At the DFT (PBE) level, a sheet of InS shows an a of 3.908 angstrom, a b of 6.768 angstrom, a mean nearest-neighbour distance of 2.546 angstrom, a separation of the outermost nuclei along the surface normal of 5.179 angstrom and an average distance d_avg from In to the 4 nearest atoms of 2.614 angstrom.

According to r²SCAN+D3(BJ), TiSnSe2Te2 (space group Pm) has an a of 6.403 angstrom, a b of 3.752 angstrom and a lattice parameter c of 6.880 angstrom.

According to r2SCAN meta-GGA, Mg2Zn2SiGeS8 (space group C2/m) has an a of 12.54 angstrom, a b of 7.249 angstrom and a lattice parameter c of 7.226 angstrom.

According to DFT (PBEsol), a gallium dopant on a zinc site (site 2 of 2) in MgCdZn2Se4 (space group Pm) (12.5% Ga-doped) has an a of 7.151 angstrom, a b of 4.128 angstrom, a lattice parameter c of 7.172 angstrom, an average nearest-neighbor distance at the 4-coordinate dopant site of 2.571 angstrom and a ΔV_atom/V_atom of 1.404 %.

At the r2SCAN meta-GGA level, a lithium dopant on a magnesium site (site 2 of 2) in Mg2Zn3S5 (space group R3m) (substituted fraction x = 1/8) shows an a of 3.866 angstrom, a lattice parameter c of 47.84 angstrom, an average nearest-neighbor distance at the 4-coordinate dopant site of 2.377 angstrom and a ΔV_atom/V_atom of -0.721 %.

According to PBE+D3(BJ), a sulfur dopant on a bromine site (1-fold site) in titanium tetrabromide (space group C2/c) (4.17% S-doped) has an a of 12.11 angstrom, a b of 7.554 angstrom, a lattice parameter c of 6.307 angstrom, an average distance from the dopant site to its nearest neighbor of 2.195 angstrom and a ΔV_atom/V_atom of -0.699 %.

According to DFT (PBE), In8N7As (space group Cm) has an a of 24.84 angstrom, a b of 3.626 angstrom, a lattice parameter c of 6.400 angstrom and an angle between the a and c axes of the conventional cell of 104.8 deg.

Experiment gives LiC (Immm) a = 3.652, b = 4.831, c = 5.434 Å (diffraction, on the paper's own axes) and a density of 1.3 g/cm³ (orthorhombic). At the r2SCAN meta-GGA level, LiC (space group Immm) shows an a of 3.610 angstrom, a b of 4.822 angstrom, a lattice parameter c of 5.358 angstrom, a density of 1.349 g cm⁻³, a mean nearest-neighbour distance of 1.723 angstrom and an average distance d_avg from Li to the 7 nearest atoms of 2.346 angstrom.

At the r2SCAN meta-GGA level, NaCdSb (space group Pnma) shows an a of 7.980 angstrom, a b of 4.750 angstrom and a lattice parameter c of 8.514 angstrom.

Measurements on CsCdF3 (Pm-3m) find a = 4.465 Å (295 K, X-ray diffraction). According to DFT (PBE), cubic perovskite CsCdF3 (space group Pm-3m) has an a of 4.559 angstrom.

According to DFT (PBEsol), Bi substituting for Hg in Mg2HgSeTe2 (space group I-4m2) (1 in 5) has an a of 4.526 angstrom, a lattice parameter c of 18.70 angstrom, an average nearest-neighbor distance at the 4-coordinate dopant site of 3.024 angstrom and a ΔV_atom/V_atom of 2.384 %.

According to DFT (PBEsol), a lead dopant on an indium site (site 1 of 2) in In2Ga2AlP5 (space group Cm) (substituted fraction x = 1/6) has an a of 6.907 angstrom, a b of 3.982 angstrom, a lattice parameter c of 16.56 angstrom, an average nearest-neighbor distance at the 4-coordinate dopant site of 2.638 angstrom and a ΔV_atom/V_atom of 1.526 %.

At the DFT (PBEsol) level, an indium dopant on an aluminum site (next to 6 Al and 6 Ti) in TiNbAlC (space group P-6m2) (+0.5% (0001) epitaxial strain, dopant fraction 1/8) shows an a of 3.065 angstrom, a lattice parameter c of 13.84 angstrom, an average nearest-neighbor distance at the 12-coordinate dopant site of 2.983 angstrom and a ΔV_atom/V_atom of 0.550 %.

Measurements on CuSe (klockmannite, P63/mmc) find a density of 6.12 g/cm³ (from lattice constants, X-ray). According to DFT (PBEsol), CuSe (space group F-43m) has an a of 5.400 angstrom, a density of 6.010 g cm⁻³, a mean nearest-neighbour distance of 2.338 angstrom and a shortest interatomic distance d_min of 2.338 angstrom.

According to r2SCAN meta-GGA, Hf2Zr2CN3 (space group R-3m) has an a of 3.240 angstrom and a lattice parameter c of 31.75 angstrom.

Measurements on Nb (Im-3m) find a = 3.3 Å (293 K, X-ray diffraction). At the DFT (PBEsol) level, niobium metal shows an a of 3.275 angstrom.

According to DFT (PBE), TaNb3O8 (space group Cmmm) has an a of 6.985 angstrom, a b of 7.019 angstrom and a lattice parameter c of 5.875 angstrom.

At the DFT (PBEsol) level, a carbon dopant on a nitrogen site in aluminum nitride (2.78% C-doped) shows an a of 3.124 angstrom, a lattice parameter c of 4.975 angstrom, an average nearest-neighbor distance at the 4-coordinate dopant site of 1.955 angstrom and a ΔV_atom/V_atom of 0.498 %.

According to DFT (PBE), an indium dopant on an aluminum site (next to 11 Al and 4 Pt) in PtCuAl4 (space group Cmme) (substituted fraction x = 1/24) has an a of 5.237 angstrom, a b of 8.620 angstrom, a lattice parameter c of 8.533 angstrom, an average nearest-neighbor distance at the 15-coordinate dopant site of 3.107 angstrom and a ΔV_atom/V_atom of 1.325 %.

At the DFT (PBE) level, a palladium dopant on a copper site (next to 4 Cu and 8 Ni) in Ni4MnCu3 (space group I4/mmm) (16.7% Pd-doped) shows an a of 5.166 angstrom, a lattice parameter c of 7.080 angstrom, an average nearest-neighbor distance at the 12-coordinate dopant site of 2.580 angstrom and a ΔV_atom/V_atom of 2.453 %.

According to r2SCAN meta-GGA, a silicon dopant on an antimony site in Nb6BiSb (space group Pm-3) (substituted fraction x = 1/4) has an a of 5.296 angstrom, an average nearest-neighbor distance at the 12-coordinate dopant site of 2.885 angstrom and a ΔV_atom/V_atom of -1.093 %.

According to DFT (PBEsol), PbSi4C5 (space group R3m) has an a of 3.197 angstrom, a lattice parameter c of 39.69 angstrom, a density of 5.382 g cm⁻³, a mean nearest-neighbour distance of 1.903 angstrom and an average distance d_avg from Si to the 4 nearest atoms of 1.924 angstrom.

According to DFT (PBEsol), a selenium dopant on a bromine site in Mg3F2Br4 (space group I4/mmm) (substituted fraction x = 1/16) has an a of 7.726 angstrom, a lattice parameter c of 7.533 angstrom, an average nearest-neighbor distance at the 3-coordinate dopant site of 2.679 angstrom and a ΔV_atom/V_atom of -0.097 %.

According to DFT (PBEsol), a bismuth dopant on a silicon site in HgZnSiSe4 (space group I-4) (substituted fraction x = 1/5) has an a of 5.484 angstrom, a lattice parameter c of 11.59 angstrom, an average nearest-neighbor distance at the 4-coordinate dopant site of 2.731 angstrom and a ΔV_atom/V_atom of 2.590 %.